Computed values

Crystal & Space group & Case & Method & Remark & Top optical phonon [cm-1] & experiment \\
\hline
wolframite indium orthoniobate & - & - & DFT (PBEsol) & without LO-TO splitting & 789 & highest zone-centre phonon 817 cm⁻¹ (powder, Raman spectroscopy) \\
TaWMoP3 & #146 & - & PET-OMat-S (machine-learned potential) & without LO-TO splitting & 393 & - \\
SrTaNO2 & #46 & - & PET-OMAD-S (machine-learned potential) & without LO-TO splitting & 958 & - \\
Mg4HgSSe4 & R3m & - & PET-OMat-S (machine-learned potential) & without LO-TO splitting & 348 & - \\
Zn2Ge2P2SbAs & #1 & +0.8% (001) biaxial strain & HSE06 hybrid DFT & without LO-TO splitting & 373 & - \\
BaZnOS & P63mc & - & DFT (PBEsol) & without LO-TO splitting & 594 & - \\
NiAs-type SnCu & - & applied [0001]–[11-20] shear of +4.5% & optB88-vdW & without LO-TO splitting & 193 & - \\
TaNb2S2Se4 & #156 & - & rVV10 & without LO-TO splitting & 354 & - \\